{"formula": "trigonal ordered GeS₀.₄Se₁.₂Te₀.₄", "sg": "No. 156", "xc": "r2SCAN+rVV10", "lowest optical phonon at the zone centre (negative if imaginary) [cm⁻¹]": -25.64}
{"formula": "triclinic Be₃ZnCd₂S₄Se₂", "sg": "No. 1", "xc": "PET-OMAD-S (machine-learned potential)", "volume [Å³/atom]": 19}
{"formula": "Y3Sb2Te", "sg": "P-3m1", "xc": "HSE06", "remark": "without LO-TO splitting", "highest zone-center phonon frequency [cm-1]": 179}
{"formula": "CrB-type CaSi", "sg": "No. 63", "xc": "PET-OMAD-S (machine-learned potential)", "bulk modulus [GPa]": 54}
{"formula": "cubic Na₃AuO", "sg": "No. 221", "xc": "BEEF-vdW", "hole mass (harmonic mean over directions) [m_e]": 0.718, "shear modulus (Hill average) [GPa]": 20.18, "Young's modulus (Hill average) [GPa]": 49.90, "elastic constant C11 [GPa]": 60.46, "elastic constant C12 [GPa]": 17.07}
{"formula": "rhombohedral YSc₂AlO₆", "sg": "No. 146", "xc": "GGA-PBEsol", "longitudinal speed of sound in a polycrystal [km/s]": 7.866, "transverse speed of sound in a polycrystal [km/s]": 4.415, "elastic Debye temperature [K]": 634.4}
{"formula": "orthorhombic BaSi2", "sg": "Pnma", "case": "-1% uniaxial strain along [010]", "xc": "r²SCAN", "calculated band gap [eV]": 1.0, "experimental value": "unstrained BaSi2 (Pnma): band gap 1.24 eV (diffuse reflectance)"}
{"formula": "L12 TaCo3", "sg": "Pm-3m", "case": "+0.75% biaxial strain in the (001) plane", "xc": "rev-vdW-DF2", "calculated band gap [eV]": 0.0}
{"formula": "monoclinic ordered Sc₀.₂₅In₀.₂₅Al₀.₅N", "sg": "No. 10", "xc": "M06", "calculated smallest direct gap [eV]": 3.923}
{"formula": "hexagonal K₃BO₃", "sg": "No. 176", "case": "constrained to the Tl₃BO₃ lattice", "xc": "HISS", "calculated smallest direct gap [eV]": 3.039}
{"formula": "MnNiPtAl", "sg": "F-43m", "xc": "MS0", "density of states within about 0.2 eV of the Fermi level [states/eV per atom]": 0.675, "mean Fermi velocity [10⁵ m/s]": 4.328, "spin polarisation near the Fermi level [%]": -53.41, "largest spin moment on one atom [μB]": 3.893}
{"formula": "Ti2Nb2C3N", "sg": "Cmmm", "xc": "BEEF-vdW", "volume [Å³/atom]": 11}